Computed values

Within SevenNet-0 (machine-learned potential), Ba2TiTaO6 (P4/mmm) is found to have a Hill-averaged shear modulus G_H of 84.37 GPa, a Hill-averaged Young's modulus of 214.0 GPa, a VRH Poisson's ratio of 0.268, a longitudinal sound speed in the polycrystalline material of 6.065 km/s, a polycrystalline shear wave velocity of 3.413 km/s and a Debye temperature derived from elastic moduli of 472.0 K.
monoclinic SrC2 was studied in DFT-PBE, where its hole effective mass (harmonic mean over directions) equals 2.851 m_0.
MgGeZn4O6 (P3m1, No. 156) was studied in DFT-PBEsol, where its hole effective mass (harmonic mean over directions) equals 3.017 m_0.
PbSiO3 (Pm-3m) (-1.6% biaxial strain in the (111) plane) was studied in DFT-PBE, where its average electron effective mass equals 0.30 m_0.
Hf2ZrC2N (I4mm, No. 107) was studied in AM05, where its electronic DOS in a window of about ±0.2 eV centered on the Fermi energy equals 0.208 states/eV per atom.
Experiment gives NiPS3 (C2/m) a band gap of 1.8 eV (monoclinic layered, single crystal, spectroscopic ellipsometry). Within HSEsol, NiPS3 (C2/m, No. 12) is found to have a calculated bandgap of 2.7 eV.
Within DFT-PBE, Y4HfZrO10 (Amm2) (+2.25% biaxial strain in the (100) plane) is found to have an average electron effective mass of 0.55 m_0.
As measured, BN (P63/mmc) has a volume of 9.04 Å³/atom (diffraction). Within rev-vdW-DF2, h-BN (P63/mmc) is found to have an atomic volume of 9 Å^3/atom.